DFT results

Hf4BN3 in Pm-3m was studied in AM05, where its V/N equals 11.9 A^3/atom.
YAu4Ag2 intermetallic in I4/mmm (+2% biaxial strain in the (001) plane) was studied in DFT-r2SCAN, where its V/N equals 19.8 A^3/atom.
cesium calcium lead telluride (Cs2CaPb2Te4) in C2/m was studied in PET-OMat-S (machine-learned potential), where its V/N equals 43.1 A^3/atom.
Within MACE-MPA-0+D3(BJ) (machine-learned potential), HfPtSe4 in P-1 is found to have a V/N of 22.8 A^3/atom.
Within DFT-PBEsol, PbCdS2 in P3m1 (at 0.5 GPa) is found to have a V/N of 28.8 A^3/atom.
MgZr3Ir2NiIn2 in Amm2 was studied in DFT-r2SCAN, where its V/N equals 18.4 A^3/atom.
Within DFT-PBEsol, Mg4GaPb intermetallic in Fd-3m is found to have a V/N of 24.4 A^3/atom.
PbSb2O6 in P-31m was studied in PET-OMAD-S (machine-learned potential), where its V/N equals 14.7 A^3/atom. In the lab, it shows a volume of 14.54 Å³/atom (diffraction).
Within DFT-PBEsol, strontium rhodium gallium oxide (SrRhGaO6) in P312 is found to have a V/N of 13.5 A^3/atom.
Within EAM (force field), W2Au intermetallic in I4/mmm (remark: doubtful: it relaxed to a cell whose proportions differ from the given one's by over 8%) is found to have a V/N of 17.8 A^3/atom.
Within DFT-r2SCAN, magnesium lead chloride (Mg2PbCl6) in P-31m (-1.5% biaxial strain in the (0001) plane) is found to have a V/N of 24.8 A^3/atom.
Within SevenNet-0 (machine-learned potential), Ti5MoFe6 in Immm (+3.6% uniaxial strain along [100]) (remark: doubtful: it relaxed to a cell whose proportions differ from the given one's by over 8%) is found to have a V/N of 13.3 A^3/atom.
Within DFT-PBE, TaCoGe in Pnma is found to have a V/N of 14.1 A^3/atom.
kyanite (Al2SiO5) (-1% biaxial strain in the (001) plane) was studied in PET-MAD-S 1.6 (machine-learned potential), where its V/N equals 9.1 A^3/atom. Experiment gives unstrained Al2SiO5 (P-1) a volume of 9.17 Å³/atom (diffraction).
Within r²SCAN+rVV10, lithium molybdenum telluride (Li2MoTe4) in I-42m (at 1 GPa) is found to have a V/N of 30.7 A^3/atom.
Within DFT-PBEsol, Sr4Zr4O11 in Amm2 is found to have a V/N of 14.5 A^3/atom.
Within DFT-HSE06, Ba5SnS6 in C2/m (-1.5% biaxial strain in the (100) plane) is found to have a V/N of 31.0 A^3/atom.
C6H6N2O5 in P2_1/c was studied in HSE06+D3, where its V/N equals 10.0 A^3/atom. Experimentally, C6H6N2O5 (P21/c) has a volume of 10.14 Å³/atom (150 K, diffraction).
Within DFT-PBEsol, Rh3CuAl2 intermetallic in P3m1 is found to have a V/N of 13.4 A^3/atom.
Within r²SCAN+D3(BJ), CBrN in I4mm (at 2 GPa) is found to have a V/N of 21.5 A^3/atom.
4H-zinc(II) sulfide in P6_3mc (-3% uniaxial strain along [1-100]) was studied in Stillinger-Weber (force field), where its V/N equals 19.7 A^3/atom. Experimentally, unstrained ZnS (4-layer polytype, P63mc) has a volume of 19.81 Å³/atom (diffraction).
Within MS-PBEl, SnS in P-6m2 is found to have a V/N of 24.7 A^3/atom. Experiment gives SnS (Pnma) a volume of 24.31 Å³/atom (diffraction).
Within SevenNet-l3i5 (machine-learned potential), Au7Pt2 in P-31m is found to have a V/N of 17.4 A^3/atom.
Within SevenNet-l3i5 (machine-learned potential), magnesium gallium vanadium oxide (Mg2GaVO6) in R3 is found to have a V/N of 10.4 A^3/atom.
Within GFN1-xTB (tight binding), W2TiS5Te in Cm (-0.5% biaxial strain in the (001) plane) (remark: doubtful: it relaxed to a cell whose proportions differ from the given one's by over 8%) is found to have a V/N of 17.1 A^3/atom.
NbNiSi3 in Cmmm was studied in r²SCAN+rVV10, where its V/N equals 14.1 A^3/atom.
Within PET-OMat-S (machine-learned potential), MnFe2Pt2Ni in P4/mmm (remark: not the ground state) is found to have a V/N of 13.4 A^3/atom.
Within PET-OMAD-S+D3(BJ) (machine-learned potential), C2H12B2N2 in P2_1/c (at 4 GPa) is found to have a V/N of 5.8 A^3/atom. Experimentally, C2H12B2N2 (P21/c) at ambient pressure has a volume of 7.55 Å³/atom (100 K, diffraction).
Within DFT-PBEsol, barium tin sulfide (BaSn3S4) in Cmmm is found to have a V/N of 25.8 A^3/atom.
Within BEEF-vdW, Ga3AlBN5 in R3m is found to have a V/N of 10.5 A^3/atom.
Within DFT (LDA), iron copper aluminum carbide (Fe2CuAlC) in P4/mmm is found to have a V/N of 10.2 A^3/atom.
Within MS0, chalcopyrite BeGeN2 is found to have a V/N of 9.1 A^3/atom.